DFT results

compound, symmetry, system, method, remark, result, experimental value
KInO2, P63/mmc, ε_biax = -1% in the (11-20) plane, LDA, -, volume per atom 13.7 Å³ per atom, -
caesium hexachlorogermanate, Fm-3m, -, r2SCAN+D3(BJ)-ATM, -, enthalpy of formation -1.72 eV per atom, "formation enthalpy -1451 kJ/mol (single crystal, 298 K)"
potassium tetrafluorogallate, P4/mmm, -, PET-MAD-S 1.6 (machine-learned potential), without LO-TO splitting, highest optical phonon frequency at Γ 585 cm^-1, -
LiCaRuGa3, R3m, ε_biax = +1.5% in the (0001) plane, PBEsol, without LO-TO splitting, highest optical phonon frequency at Γ 356 cm^-1, -
CuPt4, I4/m, "+1.6% biaxial strain in the (001) plane, other dimensions held", r²SCAN, without LO-TO splitting, highest optical phonon frequency at Γ 167 cm^-1, -
vanadium(II) selenide, P63/mmc, -, r²SCAN, not the ground state, volume per atom 19.3 Å³ per atom, volume 16.59 Å³/atom (diffraction)
SrMgGa4, P-6m2, -, HSE06, -, C33 45.94 GPa; C44 29.73 GPa; VRH Poisson's ratio 0.250; v_L (polycrystal) 4.065 km s⁻¹; S-wave velocity of the polycrystalline material 2.348 km s⁻¹; θ_D from the mean sound velocity 279.4 K, -
Hf3SnO8, I-42m, -, DD-RSH-CAM, -, theoretical band-gap energy 6.67 eV, -
MgZr3, Pmm2, -, r2SCAN+SOC, -, enthalpy of formation 0.08 eV per atom, -
K2FeGeTe4, I-42m, -0.5% [001] uniaxial strain, mTASK, -, largest on-site spin moment 3.629 μ_B, -
Ti2TaPd3Ge3, Amm2, -, PET-OMAD-S (machine-learned potential), without LO-TO splitting, highest optical phonon frequency at Γ 267 cm^-1, -
LiAg4F5, I4/m, -, HSE06, doubtful: this method may have relaxed the cell to another structure than the given one, theoretical direct band gap 2.273 eV, -
In5Sn, C2, -, MACE-MPA-0 (machine-learned potential), -, enthalpy of formation 0.01 eV per atom, -
SrCaBi2B2S8, Cm, -, PET-OMAD-S (machine-learned potential), doubtful: it relaxed to a cell whose proportions differ from the given one's by over 8%, S-wave velocity of the polycrystalline material 1.739 km s⁻¹; θ_D from the mean sound velocity 204.1 K, -
CaRuAs, P-6m2, -, LDA, doubtful: it includes the strain energy of another functional's geometry, enthalpy of formation -0.43 eV per atom, -
BaSn2F6, Immm, -, OFR2, -, directionally averaged hole effective mass (harmonic mean) 1.922 m_e, -
stannous selenide, P3m1, ε_biax = -2.4% in the (0001) plane, r2SCAN+rVV10, without LO-TO splitting, highest optical phonon frequency at Γ 217 cm^-1, -
IrWO5, Amm2, -, SCAN, -, theoretical band-gap energy 0.00 eV, -
nickel thiogallate, C2/m, -1.5% [010] uniaxial strain, rVV10, -, volume per atom 20.0 Å³ per atom, -
sphalerite-type cadmium(II) selenide, -, +1% [110] uniaxial strain, mBEEF, -, volume per atom 29.4 Å³ per atom, unstrained CdSe (P63mc): volume 28.05 Å³/atom (diffraction)
Nb2MoAl, Ama2, -, r2SCAN+SOC, -, enthalpy of formation -0.24 eV per atom, -
Ba2As, Fm-3m, -, r²SCAN, -, C44 7.87 GPa; VRH Poisson's ratio 0.318; v_L (polycrystal) 3.077 km s⁻¹; S-wave velocity of the polycrystalline material 1.591 km s⁻¹; θ_D from the mean sound velocity 154.8 K, -
RbCdP, P63/mmc, -, PBEsol+D3(BJ), -, wavenumber of the lowest-lying optical phonon at the Brillouin zone centre (negative if imaginary) 48.78 cm^-1, -
BaHfBi2, R-3m, ε_biax = -2% in the (0001) plane, LDA (VWN), -, density of states within about 0.2 eV of the Fermi energy 0.257 states/eV per atom; mean magnitude of the group velocity on the Fermi surface 5.876 10⁵ m/s, -
Cs2AgAs, Cmcm, -, HSE06, -, enthalpy of formation -0.41 eV per atom, -
ScCuAl2, P4/mmm, -, AM05, -, density of states within about 0.2 eV of the Fermi energy 0.524 states/eV per atom; mean magnitude of the group velocity on the Fermi surface 5.500 10⁵ m/s, -
InGeTe2, R-3m, -, vdW-DF, -, wavenumber of the lowest-lying optical phonon at the Brillouin zone centre (negative if imaginary) -33.04 cm^-1, -
MgHfPtZn, F-43m, -, revTPSS, -, theoretical band-gap energy 0.00 eV, -
kotulskite (PdTe), P63/mmc, -1.2% biaxial strain in the (10-10) plane, PBEsol, -, theoretical band-gap energy 0.00 eV, "unstrained PdTe (P63/mmc): band gap 0 eV (a metal, no gap)"
ZrTa2C2, Immm, -, HSEsol, -, wavenumber of the lowest-lying optical phonon at the Brillouin zone centre (negative if imaginary) 162.3 cm^-1, -
Zn5HgO6, C2/m, -, N12-SX, -, theoretical band-gap energy 1.04 eV, -
Mg2PbGePAs3, P1, on the lattice of Mg2SnPbPAs3, HSE06, -, theoretical direct band gap 0.843 eV, -